According to GGA-PBEsol, Rb₂AsPS₄ in P1 (remark: doubtful) has an electron band mass of 1.58 m₀. According to GGA-PBEsol, MgSnTe2 in R-3m (at 2 GPa) has a cell volume per atom of 27.5 Å³ per atom. At the SG4 level, ScPdNi4 in F-43m shows a softest optical mode frequency at q = 0 (negative if unstable) of 124.2 cm^-1. At the BEEF-vdW level, La₂Ru₃Pt in R3̄m shows a density of states within about 0.2 eV of the Fermi energy of 0.780 states/eV per atom. At the GAM level, La₂Ag₂ZnHgGa₄ in C222 shows a cell volume per atom of 22.3 Å³ per atom. According to GGA-PBEsol, AuSbO₄ in I4̄ has a c11 of 111.3 GPa, a c12 of -27.36 GPa, a c13 of 33.04 GPa, a c33 of 44.90 GPa and a c44 of 15.82 GPa. At the HSE level, Ba₂AuBi in Fm3̄m (on the lattice of Ba2AuSb) shows a theoretical direct gap Eg,dir of 1.163 eV. At the rev-vdW-DF2 level, CsLiSnCl₆ in P312 shows an electron band mass of 1.07 m₀. According to DFT-LDA, GaB2 in P6/mmm (on the lattice of AlB2) has a softest optical mode frequency at q = 0 (negative if unstable) of 178.4 cm^-1. At the OFR2 level, W₂Ti₃C₅ in P6̄m2 (remark: doubtful: it includes the strain energy of another functional's geometry) shows a heat of formation of -0.29 eV atom⁻¹. At the Stillinger-Weber (force field) level, Zn₄SSe₂Te in Amm2 (remark: without LO-TO splitting) shows a highest-frequency Γ mode without LO–TO splitting of 413 cm^-1. At the r²SCAN level, K₂NaBi in P6₃/mmc (-3% biaxial strain in the (0001) plane) shows a cell volume per atom of 37.8 Å³ per atom. According to DD-RSH-CAM, CaPS₂Br in C2/m has a theoretical direct gap Eg,dir of 1.534 eV. At the OFR2 level, ZrNi₂Si₂ in I4/mmm shows a cell volume per atom of 13.4 Å³ per atom. In experiments on ZrNi2Si2 (I4/mmm), the volume is 13.61 Å³/atom (diffraction). According to SevenNet-l3i5 (machine-learned potential), LaNaOTe in P4/nmm has a c44 of 17.76 GPa, a VRH Poisson's ratio of 0.301, a speed of sound (longitudinal, polycrystalline) of 3.836 km s⁻¹, a transverse elastic wave velocity in the polycrystal of 2.046 km s⁻¹ and a θD from the mean sound velocity of 235.1 K. According to r2SCAN+D3(BJ), HfPt₂S₃Se₃ in Cm has a heat of formation of -0.83 eV atom⁻¹. At the PET-OMat-S (machine-learned potential) level, trigonal silver dicyanamide (AgC₂N₃) (remark: doubtful: it relaxed to a cell whose proportions differ from the given one's by over 8%) shows a cell volume per atom of 18.3 Å³ per atom. In experiments on AgC2N3 (Pnma), the volume is 14.53 Å³/atom (diffraction). At the r²SCAN level, Cu₃AlNi₂ in P3m1 shows a softest optical mode frequency at q = 0 (negative if unstable) of 69.66 cm^-1. According to r2SCAN+SOC, Ta₂W₃Ru₂ in R3̄m has a heat of formation of -0.05 eV atom⁻¹. According to r²SCAN, YInAl2N4 in I-4 (+3% biaxial strain in the (001) plane) has a (001) out-of-plane strain of -5.584 %. At the DD-r2SCANH level, calcium ferrite-type strontium indate shows a theoretical band gap of 4.51 eV. In experiments on it, the band gap is 3.6 eV (tunnel structure). According to MS-PBEl, Nb₄Ti₃Mo₂ in P3̄m1 (on the lattice of Nb4W3Mo2) has a density of states within about 0.2 eV of the Fermi energy of 1.393 states/eV per atom. According to HSEsol, Ta₅Fe in P4/mmm (remark: without LO-TO splitting) has a highest-frequency Γ mode without LO–TO splitting of 236 cm^-1. At the N12-SX level, RuPt₃ in P4/mmm shows a theoretical band gap of 0.00 eV.